Computed values

1. orthorhombic TiZrBa2O6 (space group Amm2), -1.5% biaxial strain in the (001) plane: GGA-PBE (remark: doubtful) hole mass (harmonic mean over directions) 1.271 m_e
2. monoclinic WO3 (space group P21/c), +4.5% biaxial strain in the (001) plane: GGA-PBE volume 14.9 Å³/atom; vs measured: unstrained WO3 (P21/c): volume 13.24 Å³/atom (diffraction)
3. tetragonal HfSiSe (hafnium silicon selenide) (space group P4/nmm): PBE+D3(BJ)-ATM+SOC (remark: without LO-TO splitting) highest zone-center phonon frequency 340 cm-1
4. Sn (space group Imma), -1.5% biaxial strain in the (001) plane: LDA density of states within about 0.2 eV of the Fermi level 0.435 states/eV per atom, mean Fermi velocity 13.16 10⁵ m/s
5. Ti2CN (space group P4/mmm), at 2 GPa: SevenNet-0 (machine-learned potential) volume 9.8 Å³/atom
6. orthorhombic Fe5Mn3 (space group Cmm2), +2.25% shear strain between [100] and [001]: MEAM (force field) energy relative to the unstrained cell 1.665 meV/atom, shear stress 1.986 GPa
7. cubic ordered Ta0.25Nb0.75C (space group Pm-3m): GGA-PBE formation energy -0.63 eV/atom
8. tetragonal Sn2CaBaO6 (space group P4mm), on the lattice of BaCaTi2O6: SCAN theoretical smallest direct gap 2.640 eV
9. tetragonal NbTiSr2O6 (space group P4/mmm), -0.8% uniaxial strain along [001]: GGA-PBEsol mean transverse strain 0.167 %
10. monoclinic ordered Sc0.5In0.5N (space group C2/m), +1% biaxial strain in the (001) plane: PET-MAD-S 1.6 (machine-learned potential) energy relative to the unstrained cell 2.644 meV/atom, mean in-plane stress, positive in tension 3.497 GPa
11. WZ gallium arsenide, +2.4% uniaxial strain along [11-20]: GGA-PBEsol energy relative to the unstrained cell 4.412 meV/atom, uniaxial stress, positive in tension 2.571 GPa
12. monoclinic ordered Hf0.5Ti0.5B (space group P21/m), +0.5% biaxial strain in the (001) plane: LDA theoretical band gap 0.00 eV
13. orthorhombic W2O3Se3 (space group Cmm2), at 2 GPa: PET-OMat-S+D3(BJ) (machine-learned potential) volume 22.7 Å³/atom
14. trigonal GeSi3C3Sn (space group P3m1): GFN1-xTB (tight binding) density of states within about 0.2 eV of the Fermi level 0.105 states/eV per atom, shear modulus (Hill average) 45.61 GPa, Young's modulus (Hill average) 123.4 GPa, elastic constant C11 233.5 GPa, elastic constant C12 75.22 GPa, elastic constant C13 97.77 GPa
15. Ca2F3Cl (space group R3m), at 2 GPa: GGA-PBE theoretical smallest direct gap 6.134 eV
16. rhombohedral Mo4Ta (space group R-3m): GGA-PBEsol volume 16.2 Å³/atom